Calculated properties

r2SCAN+rVV10 run on (311) Lu2MgS4 surface (Fd-3m, No. 227) finished: surface formation energy = 0.99 J m-2
the study of adsorption in BEEF-vdW (on RPBE's structures) run on Ti2TcSi6 (C222), (131) surface finished: BEEF-vdW ensemble spread of the H* binding energy = 0.06 eV, BEEF-vdW ensemble spread of the S* binding energy = 0.13 eV, BEEF-vdW ensemble standard deviation of E_ads(H) − E_ads(S) = 0.12 eV
HSE06 run on Sr2PbO4 (Pbam, No. 55) finished: calculated E_gap = 2.76 eV; vs lab value: band gap = 1.75 eV (orthorhombic Pbam, powder, 300 K, UV-Vis diffuse reflectance)
r2SCAN+rVV10 run on La3Au3Sb4 (I-43d, No. 220) finished: calculated density = 9.44 g/cc, energy relative to competing phases = -71 meV atom⁻¹, cohesive energy = 4.58 eV/atom
r²SCAN run on HfTa3N6 (Ia-3), (111) surface finished: surface formation energy = 1.37 J m-2
r²SCAN run on Ba4Ru6O19 (I23, No. 197) finished: max. atomic moment = 1.35 μB, magnetisation μ_0M = 0.00 T, magnetic energy difference ΔE = E_other − E_FM (lowest-energy other order) = -141 meV per magnetic atom
HSE06 run on Bi2Sn3Te6 (R-3m) finished: formation energy per atom = -0.27 eV/atom
r2SCAN, against HSE06's band edges run on Ca7SnN6 (Ibam), Mo on Sn's site finished: depth ΔE of the deepest defect level from the closer of E_c and E_v = 0.40 eV
r2SCAN+rVV10 run on D022 TaNi3 (I4/mmm) finished: total magnetic moment per atom = 0.00 μB/atom
HSE06+D3 run on Mg2Ga2Se4S (P-3m1, No. 164) finished: total magnetic moment per atom = 0.00 μB/atom
optB86b-vdW run on Y3C2 (P-3m1, No. 164) finished: formation energy per atom = -0.38 eV/atom
r2SCAN+rVV10 run on InAsSe (Pnma) finished: surface energy weighted by Wulff facet area fractions = 0.62 J m-2, relative area of the most exposed facet family in the Wulff construction = 31 %, flatness of the equilibrium crystal habit = 1.19, elongation of the crystal's equilibrium form = 1.08, sphericity of the Wulff shape = 0.944, formation energy ΔE_f for a 5 nm crystallite = -0.308 eV/atom